Simulation summary

revPBE run on half-Heusler YNiBi (No. 216), under biaxial strain of -1.5% in the (001) plane finished: lowest optical phonon at the zone centre (negative if imaginary) = 147.3 cm⁻¹
PET-MAD-S 1.6 (machine-learned potential) run on HfVSiGe (No. 25), P = 10 GPa finished: volume = 15 Å³/atom
r²SCAN run on WC-type molybdenum phosphide (remark: without LO-TO splitting) finished: highest zone-center phonon = 409 cm-1 [experiment: highest zone-centre phonon 409 cm⁻¹ (single crystal, Raman at room temperature)]
r²SCAN run on L10 NiPt finished: lowest optical phonon at the zone centre (negative if imaginary) = 176.1 cm⁻¹
r²SCAN+D3(BJ) run on Mg₂LaCu₉ (No. 194) finished: density of states within about 0.4 eV of the Fermi level = 0.405 states/eV per atom
PBE run on SnC₇ (No. 215), with the lattice vectors of GeC₇ finished: calculated band gap = 1.3 eV
PBEsol run on PbZnSSe (R3m) finished: volume = 27 Å³/atom
PBEsol run on Li₂TaNbO₆ (No. 148), (0001) biaxial strain, ε∥ = +2.4%, ε⊥ = 0 finished: mean distance to the nearest neighbour = 2.013 Å, shortest distance from Nb to its first shell of neighbours = 1.994 Å, longest distance from Nb to its first shell of neighbours = 1.994 Å
r²SCAN run on zirconium nitride (No. 194) finished: density = 7.240 g/cm³, mean distance to the nearest neighbour = 2.295 Å, lattice constant a = 3.187 Å, lattice constant c = 5.488 Å, mean distance from the Zr site to its 6 nearest neighbours = 2.295 Å [experiment: ZrN (rocksalt, Fm-3m): density 7.3 g/cm³ (X-ray density)]
r²SCAN+D3(BJ) run on ZnSiN2 (P-6m2) finished: lattice constant a = 3.122 Å, lattice constant c = 5.406 Å, density = 4.422 g/cm³, mean distance to the nearest neighbour = 1.802 Å
PBE run on Li₂AgP (No. 194), P = 3 GPa finished: volume = 15 Å³/atom
PBEsol run on InGa₂As₃ (No. 119), under biaxial strain of -0.8% in the (001) plane finished: strain normal to the (001) plane = 0.749 %
PBE run on B4 zinc oxide, uniaxial strain ∥ [11-20]: -2% (remark: without LO-TO splitting) finished: highest zone-center phonon = 515 cm-1 [experiment: ZnO (P63mc): highest zone-centre phonon 552 cm⁻¹ (the silent B1 mode, at 10 K, by inelastic neutron scattering, on a single crystal)]
PBE run on yttrium nitride (No. 225), with the lattice vectors of ScN finished: shear modulus (Hill average) = 191.0 GPa, Young's modulus (Hill average) = 494.5 GPa, elastic constant C11 = 865.5 GPa, elastic constant C12 = 170.0 GPa, elastic constant C44 = 124.8 GPa, Poisson's ratio (Hill average) = 0.295
PBEsol run on SrCaNbZrO6 (F-43m) finished: density of states within about 0.2 eV of the Fermi level = 0.203 states/eV per atom
r²SCAN run on HfGeSi2O8 (Cmm2) finished: electron effective mass = 0.46 m_e
GFN1-xTB (tight binding) run on WSSe, atomically thin sheet, biaxial in-plane strain ε = +2% finished: lowest optical phonon at the zone centre (negative if imaginary) = 207.7 cm⁻¹
PBEsol run on perovskite SrTaNO₂ finished: transverse speed of sound in a polycrystal = 3.948 km/s, elastic Debye temperature = 556.7 K
rev-vdW-DF2 run on SnReS₄ (No. 156), P = 1 GPa finished: magnetic moment = 0.1 μB/atom
PBE run on TiPdNi₂Ge₄ (No. 6) finished: density of states within about 0.2 eV of the Fermi level = 0.677 states/eV per atom
MACE-MPA-0+D3(BJ) (machine-learned potential) run on ZrSnSe₄ (No. 164), under biaxial strain of +1.2% in the (0001) plane finished: energy relative to the unstrained cell = 2.692 meV/atom, mean in-plane stress, positive in tension = 1.391 GPa
PBEsol run on Sr₂HfZrO₆ (No. 123), P = 10 GPa finished: calculated smallest direct gap = 3.699 eV
rigid-ion Morse (force field) run on cubic SrTiO3 (Pm-3m), +0.75% biaxial strain in the (111) plane finished: energy relative to the unstrained cell = 1.575 meV/atom, mean in-plane stress, positive in tension = 2.751 GPa
HSE06 run on PZT 50/50 (No. 99), (001) biaxial strain, ε∥ = -3%, ε⊥ = 0 finished: calculated band gap = 2.8 eV